Simulation summary

DFT-r2SCAN gives RuMo (Pm-3m) (remark: doubtful: it includes the strain energy of another functional's geometry) an enthalpy of formation of 0.32 eV/atom. rVV10 predicts that ZrPt₃S₄Se₄ (P2/m, #10) has a cell volume per atom of 21.7 A^3/atom. DFT-r2SCAN predicts that HfZr2TiO8 (P-4m2) has a calculated electronic band gap of 2.71 eV. r²SCAN+rVV10 predicts that Ta₂Re₂SeTe₇ (P3m1, #156) (at a pressure of 4.5 GPa) has a (V − V_0)/V_0 of -8.548 %. DFT (LDA) predicts that a two-dimensional crystal of ScSbSeTe₂ (uniaxial strain ε_xx = -1%, x ∥ shortest lattice vector) (remark: doubtful) has an electron affinity χ of 5.24 eV. DFT-PBEsol gives cubic perovskite barium hafnium sulfide a polycrystalline longitudinal sound velocity of 5.059 km s⁻¹, a transverse wave speed c_T in a polycrystalline solid of 2.846 km s⁻¹ and a Debye temperature from elastic wave velocities of 325.4 K. PET-OMAD-S (machine-learned potential) gives MgCdZn₂Te₄ (Pm, #6) (remark: without LO-TO splitting) a highest phonon wavenumber at q = 0 (without LO–TO splitting) of 261 cm-1. HSE06@PBE predicts that InGaAl₂Sb₄ (Amm2, #38) has a calculated lowest direct bandgap of 0.784 eV. DFT-PBEsol gives TaV₂CN₂ (Amm2, #38) (constrained to the TaW₂CN₂ lattice) a calculated electronic band gap of 0.00 eV. SevenNet-0 (machine-learned potential) predicts that SnO2 (P42/nmc) has a cell volume per atom of 12.0 A^3/atom. Experiment gives SnO2 (P42/mnm) a volume of 11.92 Å³/atom (diffraction). DFT-PBE gives GaTaO4 (Cmc21) (-1% biaxial strain in the (010) plane) a cell volume per atom of 12.8 A^3/atom. DFT-PBEsol predicts that InGaAlN₃ (Cmc2₁, #36) has a cell volume per atom of 12.3 A^3/atom.